[GW (G0W0@PBE)] In5Ga2P5As2 (space group R3m, #160): calculated band gap = 0.8 eV
[PBEsol] Ag2Cu3Al2 (space group C2/m, #12), uniaxial [001] strain of -3% (remark: doubtful: it relaxed to a cell whose proportions differ from the given one's by over 8%): calculated band gap = 0.0 eV
[AM05] Hf3SnO8 (space group P-43m, #215), using the Hf3GeO8 cell parameters: calculated band gap = 4.1 eV
[GW (G0W0@r2SCAN)] ordered Sr0.75Ca0.25Br2 (space group I4/mmm, #139): calculated band gap = 6.3 eV
[HSE06] MgHg2Zn3S6 (space group P3m1, #156), P = 1.5 GPa: calculated band gap = 1.9 eV
[r2SCAN+D3(BJ)] β-InSe, uniaxial [1-100] strain of -1%: calculated band gap = 0.9 eV [experimental value: unstrained InSe (P63/mmc): band gap = 1.27 eV (300 K, optical absorption)]
[r2SCAN] Ba3Te (space group C2/m): calculated band gap = 0.0 eV
[PBEsol] BaYS2F (space group P4/mmm, #123): calculated band gap = 1.8 eV
[HSE12+SOC] BaRuCoAs2 (space group I-4m2, #119): calculated band gap = 0.0 eV
[SCAN0] ScAlO3 (space group P21/m, #11): calculated band gap = 7.8 eV
[HSE06] Cd2Zn3S4Se (space group I-4m2, #119), using the Mg2Zn3S4Se cell parameters: calculated band gap = 2.5 eV
[PBEsol] β-TaNO, biaxially strained by +0.8% in the (010) plane: calculated band gap = 1.9 eV [experimental value: unstrained TaNO (P21/c): band gap = 2.25 eV (powder, optical)]
[r2SCAN] CdGaSn2 (space group P4/mmm, #123), using the InGaSn2 cell parameters: calculated band gap = 0.0 eV
[AM05] AuPd (space group Pmmn, #59), using the AuCu cell parameters (remark: doubtful: it relaxed to a cell whose proportions differ from the given one's by over 8%): calculated band gap = 0.0 eV
[r2SCAN+SOC] ordered MgS0.5Te0.5 (space group R3m, #160), applied [1-100]–[0001] shear of +4.5%: calculated band gap = 1.8 eV
[HSE06] RbPBr6 (space group C2/m, #12), biaxially strained by +1.5% in the (001) plane: calculated band gap = 1.6 eV
[SOGGA11-X] MgV2S6 (space group C2/m), +3% biaxial strain in the (001) plane: calculated band gap = 3.2 eV
[HSE06] Zr2TiNb6 (space group Fmmm, #69), P = 3 GPa: calculated band gap = 0.0 eV
[DD-r2SCANH] Cd2ICl3 (space group Cm): calculated band gap = 4.5 eV
[optPBE-vdW] RhCu (space group Amm2): calculated band gap = 0.0 eV
[PBEsol] BaSrSn2N4 (space group I-4, #82), uniaxial [110] strain of +1%: calculated band gap = 1.2 eV
[HSE06] double perovskite Sr2AlNbO6, biaxially strained by +2% in the (111) plane: calculated band gap = 4.4 eV
[HSEsol+SOC] Ca3AuAl3Si2 (space group P-62m, #189), using the Ca3NiAl3Si2 cell parameters: calculated band gap = 0.0 eV
[DD-r2SCANH] CaPdO3 (space group R-3, #148): calculated band gap = 3.0 eV